CsZnAs [P4/nmm]; BEEF-vdW; C$_{44}$ 9.46 GPa; Poisson's ratio (Voigt–Reuss–Hill average) 0.205; polycrystalline longitudinal sound velocity 2.563 km s⁻¹; polycrystalline transverse sound velocity 1.561 km s⁻¹; Debye characteristic temperature from elastic data 163.6 K
chalcopyrite AgAlS$_2$; r2SCAN+D3(BJ)-ATM; largest normal-mode wavenumber at the simulation cell's Brillouin-zone center 448.6 cm^-1
Y2Co3Ge [R-3m]; PBEsol; density of states within about 0.4 eV of the Fermi energy 1.121 states/eV per atom; polycrystalline shear modulus in the Voigt-Reuss-Hill approximation 50.09 GPa; VRH-averaged elastic modulus E 134.1 GPa; C$_{11}$ 234.8 GPa; C$_{12}$ 74.71 GPa; C$_{13}$ 101.2 GPa
CV$_2$ [P$\bar{3}$m1]; PBEsol; V/N 10.6 Å³/atom; vs experimental value: CV2 (Pbcn): volume 10.99 Å³/atom (diffraction)
InB$_3$AsSb$_3$ [P3m1]; LDA; V/N 19.5 Å³/atom
ScTiAg [P4/nmm]; r2SCAN; density of states within about 0.2 eV of the Fermi energy 0.983 states/eV per atom; Drude plasma energy ħω_p averaged over directions 3.842 eV; ħω_p,ab 4.263 eV; c-axis Drude plasma frequency 2.818 eV; direction-averaged ρλ 11.97 10⁻¹⁶ Ω m²; (ρλ)_ab 9.606 10⁻¹⁶ Ω m²
Y$_4$Te$_3$S$_4$ [C2/m]; BLYP (remark: doubtful: it includes the strain energy of another functional's geometry); heat of formation -1.78 eV/atom
HgBeS2 [Cm]; r2SCAN; heat of formation -0.67 eV/atom
Cd$_4$MgS$_5$ [I$\bar{4}$m2]; HSE06; V/N 24.9 Å³/atom
AgCd2InO4 [I-42m], on the lattice of AgZn2InO4; HSE06; theoretical direct band gap 0.551 eV
Mg$_3$ZnO$_4$ [R$\bar{3}$m]; MACE-MPA-0 (machine-learned potential); heat of formation -2.48 eV/atom
SrCO3 [R3m]; MACE-MPA-0 (machine-learned potential); C$_{44}$ 18.01 GPa; Poisson's ratio (Voigt–Reuss–Hill average) 0.286; polycrystalline longitudinal sound velocity 4.923 km s⁻¹; polycrystalline transverse sound velocity 2.693 km s⁻¹; Debye characteristic temperature from elastic data 374.0 K; vs experimental value: SrCO3 (Pnma): longitudinal speed of sound 5.3 km/s (isotropic average from Brillouin elastic constants), transverse speed of sound 2.8 km/s (isotropic average from Brillouin elastic constants)